Calculated properties

Compound, Space group, Case, Functional, Volume [Å³/atom], lab value
AlB2-type HfB2, -, uniaxial strain ε = +3% along [1-100], DFT-r2SCAN, 10.1, unstrained HfB2 (P6/mmm): volume = 9.90 Å³/atom (diffraction)
Co2PdSiO4, Fmm2, +3% (001) biaxial strain, DFT-PBEsol, 11.4, -
Mn8Sn, I4/mmm, uniaxial strain ε = +1% along [001], DFT-PBEsol, 11.5, -
Y5Pt4, C2/m, -, DFT-PBEsol, 23.3, -
BaCo6As2, P4/mmm, +1.6% (001) biaxial strain, DFT-PBEsol, 15.0, -
UCuGe, P-6m2, -, rVV10, 19.8, -
Cu2HgZrS2Te2, C2, uniaxial strain ε = -0.75% along [001], PET-OMat-S (machine-learned potential), 25.8, -
W3Se5Te, Cm, -, rev-vdW-DF2, 21.6, -
Ru2CoAgAl6, Amm2, P = 5 GPa, DFT-r2SCAN, 13.4, -
W3CrO12, Cm, P = 15 GPa, DFT-PBEsol, 12.6, -
Sc2IrCoGa4, Amm2, -2% (001) biaxial strain, DFT-r2SCAN, 15.7, -
alpha-As, -, uniaxial strain ε = +1% along [1-100], rVV10, 23.9, "unstrained As (R-3m): volume = 21.30 Å³/atom (4 K, diffraction)"
La2SnBr2, R-3m, -, PET-OMat-S+D3(BJ) (machine-learned potential), 34.9, -
chalcopyrite ZnGeAs2, -, uniaxial strain ε = +0.8% along [100], DFT-PBEsol, 22.5, unstrained ZnGeAs2 (I-42d): volume = 22.40 Å³/atom (diffraction)
Ti5Al11, P4mm, uniaxial strain ε = +2.4% along [110], MACE-MPA-0 (machine-learned potential), 15.9, -
Nb2Pd7, C2/m, -, PET-OMat-S (machine-learned potential), 16.1, -
Y3AlO6, R3, P = 9 GPa, PET-MAD-S 1.6 (machine-learned potential), 12.0, -
Mg2In3, R-3m, -4.5% (11-20) biaxial strain, DFT-PBEsol, 22.7, -
ScAg5, C2/m, -1% (010) biaxial strain, DFT-PBEsol, 17.2, -
stannite Cu2HgGeS4, I-42m, -, DFT-r2SCAN, 19.9, volume = 19.84 Å³/atom (diffraction)
SmB5C, P4mm, -0.5% (001) biaxial strain, SevenNet-l3i5 (machine-learned potential), 9.7, -
Hf2NbVO8F2, Cm, -, DFT-HSE06, 16.9, -
FeCoIn, I4mm, -, DFT-r2SCAN, 14.5, -
La4Au3Ge, Pmm2, -, DFT-r2SCAN, 27.8, -
AlB3N3P, Amm2, -, DFT-PBEsol, 8.5, -
Pd6NiAl, P4/mmm, -, DFT-r2SCAN, 14.2, -
Cd4Hg2SeSTe4, C222, -0.5% (001) biaxial strain, PET-OMat-S+D3(BJ) (machine-learned potential), 32.0, -
OsPd8, I4/mmm, -, DFT-r2SCAN, 14.8, -
ordered Zr0.75Ti0.25Te2, R-3m, P = 1 GPa, r2SCAN+D3(BJ), 29.9, -
LaLuO3, R-3c, -, SCAN, 14.7, -
MgInAlSe4, I-4, -, DFT-r2SCAN, 27.4, -
Rh3NiAl4, P4/mmm, -, DFT-r2SCAN, 12.9, -